Within PET-MAD-S 1.6 (machine-learned potential), cubic Ag2O [Pn-3m] is found to have a lowest optical phonon at the zone centre (negative if imaginary) of 41.69 cm⁻¹. Fe2Ni [I4/mmm] (relaxed from I4/mmm) was studied in MACE-MPA-0 (machine-learned potential), where its volume equals 11.6 Å³/atom. In2AlSb3 [P-3m1] was studied in DFT-PBEsol, where its density of states within about 0.2 eV of the Fermi level equals 0.577 states/eV per atom, its shear modulus (Hill average) equals 12.38 GPa, its Young's modulus (Hill average) equals 34.73 GPa, its elastic constant C11 equals 76.90 GPa, its elastic constant C12 equals 47.08 GPa and its elastic constant C13 equals 54.50 GPa. Within DFT-r2SCAN, HfWO5 [Pmma] is found to have a lowest optical phonon at the zone centre (negative if imaginary) of -243.3 cm⁻¹. MnCoNi6 [P4/mmm] (under uniaxial strain of -3% in the [110] direction) was studied in MEAM (force field), where its energy relative to the unstrained cell equals 8.081 meV/atom and its uniaxial stress, positive in tension equals -8.158 GPa. ScInO3 [R3c] was studied in PW91 (remark: without LO-TO splitting), where its highest zone-center phonon equals 612 cm-1. Measurements on unstrained AlN (P63mc) find a volume of 10.43 Å³/atom (diffraction). Within PBE+D4, wurtzite AlN [P63mc] ((0001) plane strained biaxially by -1.5%) is found to have a volume of 10.1 Å³/atom. Mg4AlSb [R-3m] (lattice parameters set to Mg4InSb values) was studied in DFT-PBEsol, where its calculated band gap equals 0.00 eV. Ca2TiReO6 [Fm-3m] was studied in DFT-PBEsol, where its formation energy equals -2.64 eV/atom. Within PET-OMat-S+D3(BJ) (machine-learned potential), ordered AlSe0.75S0.25 [P3m1] is found to have a formation energy of -0.71 eV/atom. Within DFT-r2SCAN, Sn2PbSi [P-4m2] is found to have a density of states within about 0.2 eV of the Fermi level of 0.079 states/eV per atom. Within PBE+D3(BJ), BiSbSeTe2 [P21/m] ((010) plane strained biaxially by +0.8%) is found to have a lowest optical phonon at the zone centre (negative if imaginary) of 37.87 cm⁻¹. ordered GaAs0.25Sb0.75 [Cmmm] was studied in DFT-r2SCAN, where its volume equals 22.2 Å³/atom. NiWO4 [P2/c] was studied in r2SCAN+rVV10 (remark: not the ground state), where its magnetic moment equals 0.33 μB/atom. Within DFT-PBEsol, ZnGeN2 [R3m] (external pressure of 15 GPa) is found to have a lattice constant a of 3.102 Å, a lattice constant c of 15.37 Å, a density of 6.458 g/cm³, a mean distance to the nearest neighbour of 1.835 Å, a longest distance from N to its first shell of neighbours of 2.001 Å and a change in volume of -7.388 %. BaTiSe3 [Amm2] was studied in SevenNet-l3i5 (machine-learned potential) (remark: without LO-TO splitting), where its highest zone-center phonon equals 240 cm-1. FeCo3 [Pm-3m] was studied in DFT-PBE (remark: without LO-TO splitting), where its highest zone-center phonon equals 290 cm-1. Within DFT-PBE, RuIrGe [P63/mmc] is found to have a density of states within about 0.2 eV of the Fermi level of 0.661 states/eV per atom. GeSi2 [C2/m] ((001) biaxial strain, ε∥ = +3%, ε⊥ = 0) was studied in DFT-PBEsol, where its energy relative to the unstrained cell equals 22.87 meV/atom and its mean in-plane stress, positive in tension equals 5.473 GPa. Within PET-OMat-S (machine-learned potential), ordered Ta0.5Nb0.5N [P-6m2] (remark: without LO-TO splitting) is found to have a highest zone-center phonon of 635 cm-1. Experimentally, unstrained ScPb2NbO6 (alloy, Pm-3m) has a band gap of 3.2 eV (optical absorption edge). ScPb2NbO6 [Pmm2] (under uniaxial strain of -0.8% in the [010] direction) was studied in DFT-PBE, where its calculated smallest direct gap equals 2.357 eV. Within HSE06@PBE, InGa3Al2N6 [P3m1] (+1% biaxial strain in the (11-20) plane) is found to have a calculated smallest direct gap of 2.057 eV. Within DFT-r2SCAN, K3NaCrCl6 [R-3m] is found to have a formation energy of -1.91 eV/atom. Within DFT-PBEsol, Li8PbO6 [R-3] is found to have a calculated band gap of 2.54 eV. Within rVV10, CdCl2 [R-3m] is found to have a bulk modulus of 25 GPa. Experiment gives CuCrO2 (R-3m) a volume of 10.91 Å³/atom (diffraction). CuCrO2 [C2/m] was studied in PET-OMat-S+D3(BJ) (machine-learned potential), where its volume equals 11.2 Å³/atom. Within vdW-DF-cx, ScAl3O6 [Cm] ((100) plane strained biaxially by +1.2%) is found to have a calculated smallest direct gap of 4.324 eV. MgZn4O5 [I-4m2] (-4.5% biaxial strain in the (100) plane) was studied in rigid-ion Morse (force field), where its energy relative to the unstrained cell equals 28.80 meV/atom and its mean in-plane stress, positive in tension equals -8.132 GPa. VTaO4 [Cmc21] (external pressure of 5 GPa) was studied in r2SCAN+rVV10, where its largest spin moment on one atom equals 1.889 μB. NbV [Pm-3m] (on the lattice of NbW) was studied in rSCAN (remark: doubtful), where its largest spin moment on one atom equals 1.220 μB. Within PET-OMat-S (machine-learned potential), Ti2RuNiSi2 [P21/m] is found to have a shear modulus (Hill average) of 76.40 GPa and a Young's modulus (Hill average) of 200.1 GPa. Within DFT-PBE, MoCo2Al [Fm-3m] is found to have a calculated band gap of 0.00 eV.